First-principles data

[r2SCAN+rVV10+SOC] AuCaAs (11-20) surface (space group P-6m2, #187), d_slab = 19.5 Å: work function Φ = 3.93 eV
[r2SCAN meta-GGA] CuNiSr2As2 (space group P-6m2, #187), neutral C_i, cell size N_atoms = 24: maximum host-atom displacement = 0.733 Å
[DFT (PBEsol)] Pt2Fe, film with its surfaces parallel to the (10-10) planes, thickness ≈ 13 Å, Cr substituted for the outermost Fe: net spin moment = 1.19 μB/atom
[r2SCAN meta-GGA] Zn5Au6Mg (space group C2/m, #12): length of lattice vector a = 7.864 Å, cell parameter along the b axis = 13.21 Å, c-axis lattice parameter = 4.456 Å
[DFT-LDA] Sn2AuPdSr (100) surface (space group P4/nmm, #129), d_slab = 9.3 Å (remark: doubtful: it includes the strain energy of another functional's geometry): surface energy = 1.03 J m-2
[DFT (PBEsol)] SnZr2SiTe2 (space group P-4m2, #115), Hf_Zr, on 1 of 8 sublattice sites: calculated energy separation between the highest filled and lowest empty states = 0.000 eV
[PBEsol0] alpha-Cu3V2O8 (space group P-1), Mo substituting for V, 1 in 4 (remark: doubtful): calculated largest Eg near the Fermi energy = 1.142 eV; vs measured: undoped Cu3V2O8 (P-1): band gap = 2.18 eV (powder, diffuse reflectance)
[HSE06 hybrid DFT] Zn3MgSe3Te (space group P3m1, #156): calculated direct gap Eg,dir = 1.515 eV
[r2SCAN meta-GGA] B4Si4Ge4As3P (space group P2): formation energy per atom = -0.04 eV/atom
[DFT (PBEsol)] WTa8 (space group I4/mmm, #139), neutral N_i, 27-atom host supercell, W-rich regime: formation enthalpy = -2.66 eV
[HSE06@PBE] Ga5P3As2 (space group C2), (100) surface, 8.7 Å film: E_vac − E_CBM = 3.55 eV
[DFT (PBEsol)] In2SbBi (110) surface (space group I-42d, #122), d_slab = 9.4 Å: IP = 4.35 eV
[HSE06 hybrid DFT] PtPd9Sn2 (space group P4/mmm), Si substituting for Sn, 1 in 8 (remark: doubtful: it includes the strain energy of another functional's geometry): substitutional energy = 0.45 eV
[DFT (PBEsol)] Sn2CaRb2Se4 (space group C2/m, #12): calculated direct gap Eg,dir = 0.765 eV
[r2SCAN+D3(BJ)] MgBaPF (space group P4/nmm, #129), neutral V_P, cell size N_atoms = 64 (remark: doubtful: the moment doesn't fit the electron count, so bands are partly filled on this k-mesh): net spin magnetic moment per cell = 0.750 μB, largest on-site spin moment = 0.025 μB
[DFT-LDA] half-Heusler PbPtHf (110) surface, d_slab = 11.3 Å: work function Φ = 4.52 eV
[DD-RSH-CAM] SnSrF6 (space group Fm-3m, #225): calculated largest Eg near the Fermi energy = 13.60 eV, calculated energy separation between the highest filled and lowest empty states = 13.60 eV
[HSE06 hybrid DFT] GeSiCSn (space group Pmm2), (010) surface, 13.2 Å film (remark: doubtful: it includes the strain energy of another functional's geometry): surface energy = 1.14 J m-2
[MS-B86bl] CaBe2Ge2-type Pd2SrSb2 (100) surface, d_slab = 13.9 Å: DOS within ~0.2 eV of EF = 0.463 states/eV per atom
[PET-OMat-S (machine-learned potential)] Sc2Sb (101) surface (space group P4/nmm, #129), d_slab = 11.0 Å: surface energy = 1.25 J m-2
[PET-OMat-S (machine-learned potential)] Co10CrTi (space group P1, #1): B0 = 166 GPa
[HSE06 hybrid DFT] InNa3Sb2 (space group P21/c, #14), Ge_Sb (site 3 of 4), on 1 of 16 sublattice sites (remark: doubtful): substitutional energy = 1.55 eV
[DFT (PBEsol)] Sc2IrAg (space group Fm-3m), (110) surface, 6.9 Å film: DOS within ~0.2 eV of EF = 0.817 states/eV per atom
[HSE06 hybrid DFT] HgCdS2 (space group R-3m, #166): calculated direct gap Eg,dir = 1.715 eV